DFT results

cubic PtGe (F-43m) / SevenNet-0 (machine-learned potential) / ΔHf -0.11 eV per atom; vs measured: PtGe (Pnma): formation enthalpy -91 kJ/mol (by direct synthesis calorimetry)
trigonal Ni4AlAs3 (P-3m1), P-3m1 ordered phase, 25% dissimilar pairs / DFT (PBE) / DOS within ~0.4 eV of EF 0.519 states/eV per atom
GaN, 2D sheet / SCAN / IP 5.57 eV
B1 AlN / PW91 / average volume per atom 8.5 Å^3/atom; vs measured: AlN (P63mc): volume 10.43 Å³/atom (diffraction)
monoclinic ordered Mg0.375Cd0.125Zn0.5O (Pm), under biaxial strain of +3% in the (001) plane / PBE0@PBE / calculated minimum direct band gap 3.560 eV
orthorhombic ordered In0.75Ga0.25As (Pmmm), at 3 GPa / DFT (PBEsol) / DOS within ~0.2 eV of EF 0.396 states/eV per atom
rhombohedral ordered Nb0.5Ta0.5C (R-3m) / PW91 / calculated E_gap 0.00 eV
hexagonal GdInPb (P63/mmc), cell parameters taken from GdAgPb / DFT (PBE) (remark: doubtful) / DOS within ~0.2 eV of EF 0.934 states/eV per atom / spin polarization around the Fermi energy -40.76 %
K3Li3Bi2 (P-6m2) / DFT (r2SCAN) / average electron effective mass 0.09 m_e
orthorhombic PbGe7 (Amm2) / rev-vdW-DF2 / average volume per atom 26.2 Å^3/atom
wurtzite MgTe (P63mc), -2.4% biaxial strain in the (0001) plane / DFT-LDA / average in-plane stress (tensile positive) -1.578 GPa
ilmenite-type LiAsO3 (R-3) / DFT (r2SCAN) / static k value 10.1
rhombohedral CuFeSeTe (R3m) / DFT (PBE) / calculated E_gap 0.00 eV
Ti2TaC2Si (P63mc), +1.5% biaxial strain in the (0001) plane / DFT (PBE) (remark: doubtful) / E_strained − E_unstrained 5.377 meV atom⁻¹
tetragonal BaSrIrO4 (I4mm) / DFT (PBEsol) / ΔHf -2.00 eV per atom
hexagonal LaCu2 (P6/mmm), at 2 GPa / DFT (PBE) (remark: without LO-TO splitting) / ω_max(Γ) 187 1/cm
W2MoReSe8 (P3m1) / DFT (PBE) / calculated E_gap 0.00 eV
rutile VO2 (P42/mnm), +2% biaxial strain in the (001) plane, other dimensions held / DFT (PBEsol) / net magnetization 0.33 Bohr magnetons per atom
cubic Sr2Ta2O7 (Fd-3m) / MACE-MPA-0+D3(BJ) (machine-learned potential) / shear modulus (VRH average) 85.76 GPa / Young's modulus (Voigt–Reuss–Hill average) 215.1 GPa / elastic stiffness c11 235.9 GPa / elastic stiffness c12 100.6 GPa / elastic stiffness c44 100.5 GPa / Poisson's ratio (Hill) 0.254
ordered W0.5Mo0.5SeTe, 2D sheet / DFT (PBEsol) / IP 4.98 eV
CuPt-ordered In0.5Ga0.5As (R3m), under biaxial strain of -1% in the (0001) plane / PET-OMAD-S (machine-learned potential) / lowest zone-centre optic mode frequency (negative when imaginary) 41.63 1/cm
RbO4I (F-43m), at 6 GPa / mBJ / calculated minimum direct band gap 4.071 eV
monoclinic ordered Si0.5Ge0.5 (Cm) / PET-OMat-S (machine-learned potential) / shear modulus (VRH average) 52.15 GPa / Young's modulus (Voigt–Reuss–Hill average) 125.9 GPa
hexagonal TaMo2N3 (P63/mmc) / PET-MAD-S 1.6 (machine-learned potential) (remark: without LO-TO splitting) / ω_max(Γ) 528 1/cm